| formula | space group | case | functional | remark | result | experiment |
|---|---|---|---|---|---|---|
| C2Nb2TaTi | P3m1 | - | PBE | - | density of states N(E) averaged over approximately EF ± 0.4 eV 0.589 states/eV per atom | - |
| Bi2CaMn | P4/nmm | - | PBE | not the ground state | total magnetic moment per atom 0.89 Bohr magnetons per atom | - |
| Mo2TaW3 | Cm | - | EAM (force field) | - | G_VRH 127.2 GPa; Hill-averaged Young's modulus 329.8 GPa; Poisson's ratio from the Hill-averaged bulk and shear moduli 0.296 | - |
| β-gallium oxide | - | (100) facet, 6.0 Å thick film | PBE | doubtful: it includes the strain energy of another functional's geometry | surface energy per unit area 0.39 J/m² | - |
| zinc-blende indium nitride | - | - | PBE | - | V/N 16.3 Å3/atom | InN (P63mc): volume = 15.39 Å³/atom (diffraction) |
| C5Nb2Ta3 | Immm | - | optB88-vdW | - | V/N 11.2 Å3/atom | - |
| Ba2O6RuTi | P4/mmm | - | r2SCAN | - | K0 184 GPa | - |
| MgSe2Zn | P3m1 | (11-20) facet, 10.4 Å thick film | r2SCAN | - | CBM depth below vacuum 3.36 eV | - |